trigonal lanthanum aluminum tungsten oxide (LaAlWO$_6$) (P312, No. 149), Ti dopant on a La site, site fraction 1/6 by BLYP (remark: doubtful: it includes the strain energy of another functional's geometry) → ΔE$_{sub}$ 4.10 eV
triclinic Y-Pt-Ga compound Y$_3$PtGa$_3$ (P$\bar{1}$, No. 2) by r2SCAN → average DOS within approximately ±0.4 eV of the Fermi level 0.584 states/eV per atom
tetragonal Ti-Ag compound Ti$_2$Ag$_3$ (P4/nmm, No. 129), (100) face, 8.3 Å thick film by PBEsol (remark: doubtful) → net magnetic moment μ 0.03 μB/atom
Ba2SnTe3 (P-3m1), (11-20) surface, 11.9 Å film by r2SCAN → computed direct gap E$_g$,dir 1.256 eV
RhTeBr, freestanding sheet by r2SCAN+D3(BJ) → EA 4.34 eV
tetragonal Nb$_2$Mo$_3$WCr$_2$N$_4$ (I4mm, No. 107) by SCAN+rVV10 (remark: doubtful) → computed bandgap 0.00 eV
rhombohedral GeRhTe$_3$ (R$\bar{3}$, No. 148), freestanding sheet, thickness 1 layer by HSE06+D3 → EA 4.12 eV
NaCl-type ScSe by LDA → average DOS within approximately ±0.4 eV of the Fermi level 0.664 states/eV per atom
trigonal Si$_3$C (P$\bar{3}$m1, No. 164), neutral Si vacancy defect (next to 4 Si), Si-rich environment, 32 atoms per supercell by PET-MAD-S 1.6 (machine-learned potential) → energy of formation 0.65 eV
CsPbAs (R3m) by PET-OMAD-S+D3(BJ) (machine-learned potential) → E$_{form}$ -0.34 eV/atom
monoclinic Cd$_2$HgSe$_2$Te (Cm, No. 8), neutral Hg on the Cd site (next to 2 Se and 2 Te), 36-atom supercell, elemental reference states by HSE06 → energy of formation 0.77 eV
RuRh2Al3 (P4/mmm), neutral Ru-on-Al antisite (14-fold site), 24-atom cell, from the pure elements by r2SCAN → energy of formation 3.25 eV
monoclinic In$_3$AlN$_3$As (Pm, No. 6), neutral In on the Al site, 32 atoms per supercell by r2SCAN → average DOS within approximately ±0.4 eV of the Fermi level 0.124 states/eV per atom
2H-BaNiO3 (P63/mmc), Br substituting for O, 8.33% Br by mTASK → total spin moment per cell 1 μB, largest single-site spin moment (m$_{max}$) 0.892 μB
monoclinic niobium tungsten palladium silicide (NbWPd$_2$Si$_2$) (P2$_1$/m, No. 11), Pt dopant on a Pd site (site 1 of 2), site fraction 1/8 by PBEsol → average DOS within approximately ±0.4 eV of the Fermi level 0.503 states/eV per atom
beta-CuCNS (R3m) by HSE06 → atomic volume 17.9 Å³/atom; vs experiment: CuCNS (Pbca): volume = 16.53 Å³/atom (diffraction)